{"formula": "CoNiAl2", "sg": "Pmma", "case": "neutral Co-on-Ni antisite, 32-atom cell, from the pure elements", "xc": "PBE", "remark": "doubtful: it includes the strain energy of another functional's geometry", "defect formation enthalpy ΔH_f [eV]": 0.14}
{"formula": "ordered Sn0.5Ge2.5N4", "sg": "I-4, no. 82", "xc": "PBEsol", "longitudinal sound velocity v_l (polycrystalline) [km s⁻¹]": 6.839, "transverse acoustic velocity v_T in polycrystalline form [km s⁻¹]": 3.743, "Debye temperature from elastic wave velocities [K]": 544.6}
{"formula": "L11 NiCu", "sg": "R-3m", "case": "(11-20) surface, 7.4 Å film", "xc": "PBEsol", "WF [eV]": 4.54}
{"formula": "ordered In0.625Ga0.375Te", "sg": "C2, no. 5", "xc": "r2SCAN", "lattice parameter a [angstrom]": 12.02, "unit cell dimension b [angstrom]": 7.054, "lattice parameter c [angstrom]": 12.07, "ρ [g/cc]": 5.853, "average nearest-neighbor distance [angstrom]": 2.773, "lattice angle β of the conventional cell [°]": 90.08}
{"formula": "rhombohedral silver antimony telluride", "xc": "PET-OMAD-S (machine-learned potential)", "cell volume per atom [Å³/atom]": 27.0, "measured": "AgSbTe2 (P4/mmm): volume = 27.91 Å³/atom (293 K, diffraction)"}
{"formula": "Sr2Pb3 (100) surface", "sg": "P4/mbm, no. 127", "case": "16.9 Å film", "xc": "r²SCAN+D3(BJ)", "computed energy gap [eV]": 0.00}
{"formula": "dititanium oxide", "case": "(10-10)-oriented film, about 10 Å thick, with Ag for the outermost Ti", "xc": "PBE", "computed energy gap [eV]": 0.00}
{"formula": "AsSbSeTe2", "sg": "R3m, no. 160", "case": "2D sheet, 2 layers", "xc": "PW91", "remark": "doubtful", "valence band maximum below the vacuum level [eV]": 4.71}